{"formula": "iron thorium bromide FeThBr6", "sg": "C2/c", "xc": "r2SCAN+U+rVV10", "electron mass within layers [m_e]": 15, "electron density of states mass [m_e]": 14, "effective density of conduction states at 300 K [per cm³]": 1.3e+21, "distance to the next conduction band of its spin [eV]": 0.15, "hole mass [m_e]": 16, "hole mass within layers [m_e]": 11}
{"formula": "C14H12BrNO", "sg": "P2_1", "xc": "r2SCAN+SOC", "valence spin splitting [meV]": 0.00, "conduction spin splitting [meV]": 0.00}
{"formula": "NpCl3F", "sg": "C2/m", "xc": "HSE06", "calculated least direct gap [eV]": 3.13}
{"formula": "Pt12Cu3Ga intermetallic", "sg": "P4/mmm", "xc": "r²SCAN", "calculated band gap [eV]": 0.00}
{"formula": "rubidium erbium protactinium sulfide Rb2Er2PaS6", "sg": "C2/m", "xc": "r2SCAN+rVV10", "electron density of states mass [m_e]": 1.8, "effective density of conduction states at 300 K [per cm³]": 5.9e+19, "distance to the next conduction band of its spin [eV]": 0.05, "distance to the conduction bottom of the other spin [eV]": 0.11, "hole density of states mass [m_e]": 11, "effective density of valence states at 300 K [per cm³]": 9.7e+20}
{"formula": "HfTiGa2 intermetallic", "sg": "P4/mmm", "xc": "r²SCAN", "mean Bader basin volume (Hf) [Å³]": 16.1, "mean Bader basin volume (Ti) [Å³]": 12.2, "mean Bader basin volume (Ga) [Å³]": 19.5}
{"formula": "V2O9Se2", "sg": "P2_1/c", "xc": "r2SCAN+SOC", "r2SCAN gap with the coupling [eV]": 2.23}
{"formula": "CuSbS", "sg": "Pmn2_1", "xc": "HSE06", "calculated band gap with spin-orbit coupling [eV]": 0.00}
{"formula": "vanadium nickel antimonide VNi6Sb", "sg": "P4/mmm", "xc": "r²SCAN", "remark": "metallic, and in good metals electrons carry most of the heat", "bulk over shear modulus": 2.47, "longitudinal sound speed [km/s]": 5.84, "transverse sound speed [km/s]": 2.99, "mean sound speed [km/s]": 3.35, "Debye temperature [K]": 439, "minimum lattice thermal conductivity [W/(m K)]": 1.3}
{"formula": "barium chromium hafnium oxide Ba2CrHfO6", "sg": "I4/mmm", "xc": "HSE06", "sizes of the largest moments within atomic spheres (Cr) [μB]": 1.71}
{"formula": "La3Ru3Zn8 intermetallic", "sg": "Immm", "xc": "r²SCAN", "elastic constant (C44) [GPa]": 12.7, "elastic constant (C55) [GPa]": 33.4, "elastic constant (C66) [GPa]": 40.2}
{"formula": "Sr3Ag9Zn2 intermetallic", "sg": "Immm", "xc": "r²SCAN", "mean Bader charge (Sr) [e]": 1.40, "mean Bader charge (Ag) [e]": -0.47, "mean Bader charge (Zn) [e]": 0.03}
{"formula": "C12H8Br2CoN4", "sg": "Pnnm", "xc": "r2SCAN+rVV10", "mean Bader basin volume (Co) [Å³]": 10.7, "mean Bader basin volume (C) [Å³]": 10.7, "mean Bader basin volume (N) [Å³]": 18.5, "mean Bader basin volume (H) [Å³]": 5.8, "mean Bader basin volume (Br) [Å³]": 33.0}
{"formula": "zinc beryllium telluride ZnBeTe2", "sg": "Pna2_1", "xc": "r2SCAN+rVV10", "field gradient Vzz (Zn) [×10²¹ V/m²]": 0.27, "field gradient's asymmetry (Zn)": 0.75, "quadrupole coupling size (Zn) [MHz]": 0.806, "highest NQR line (Zn) [MHz]": 0.222, "field gradient Vzz (Be) [×10²¹ V/m²]": 0.02, "field gradient's asymmetry (Be)": 0.23}
{"formula": "TiSi2O6", "sg": "Pbca", "xc": "r2SCAN shifted to the HSE06 gap", "onset of direct absorption at 1 per μm [eV]": 5.26, "calculated onset above band gap [eV]": 0.08, "onset of direct absorption at 10 per μm [eV]": 5.36, "direct absorption at 589 nm [per μm]": 0.00, "efficiency of an ideal solar cell 0.5 μm thick by direct absorption [%]": 0.0}
{"formula": "Hf2NbZn intermetallic", "sg": "P4/mmm", "xc": "r²SCAN", "states at the Fermi level per eV per atom of its element (Hf 5d)": 0.66, "states at the Fermi level per eV per atom of its element (Nb 4d)": 0.88, "states at the Fermi level per eV per atom of its element (Zn 3d)": 0.016}
{"formula": "copper niobium oxide Cu6NbO8", "sg": "I422", "xc": "r²SCAN", "log moment slope with log volume": 1.74, "hydrostatic bulk modulus [GPa]": 128}
{"formula": "Fe2Ti3VP6O24", "sg": "P1", "xc": "r2SCAN+U", "shear modulus [GPa]": 53.5, "Young's modulus [GPa]": 142, "Poisson ratio": 0.33, "density [g/cm³]": 3.29, "hydrostatic bulk modulus [GPa]": 138, "universal anisotropy index": 0.38}
{"formula": "silver fluoride Ag2F5", "sg": "C2/m", "xc": "r²SCAN", "mean Bader basin volume (Ag) [Å³]": 14.9, "mean Bader basin volume (F) [Å³]": 13.9}
{"formula": "TaNiPd2 intermetallic", "sg": "I4/mmm", "xc": "r²SCAN", "elastic constant (C11) [GPa]": 313, "elastic constant (C12) [GPa]": 213, "elastic constant (C13) [GPa]": 178, "elastic constant (C33) [GPa]": 351, "elastic constant (C44) [GPa]": 117, "elastic constant (C66) [GPa]": 151}
{"formula": "TaPd2Cu", "sg": "Pmmn", "xc": "r²SCAN", "remark": "metallic, and in good metals electrons carry most of the heat", "bulk over shear modulus": 2.93, "longitudinal sound speed [km/s]": 4.90, "transverse sound speed [km/s]": 2.38, "mean sound speed [km/s]": 2.67, "Debye temperature [K]": 326, "minimum lattice thermal conductivity [W/(m K)]": 0.90}
{"formula": "calcium iridium aluminum silicide Ca2Ir3AlSi4", "sg": "P-4m2", "xc": "r²SCAN", "elastic constant (C11) [GPa]": 172, "elastic constant (C12) [GPa]": 113, "elastic constant (C13) [GPa]": 124, "elastic constant (C33) [GPa]": 224, "elastic constant (C44) [GPa]": 59.5, "elastic constant (C66) [GPa]": 36.3}
{"formula": "AgIn2", "sg": "Cmmm", "xc": "r²SCAN", "volume [Å³/atom]": 22.5, "experiment": "AgIn2 (I4/mcm): volume = 22.17 Å³/atom (diffraction)"}
{"formula": "lutetium yttrium oxide Lu3Y13O24", "sg": "P1", "xc": "r²SCAN", "elastic constant (C45) [GPa]": 9.3, "elastic constant (C46) [GPa]": 0.2, "elastic constant (C56) [GPa]": 0.2}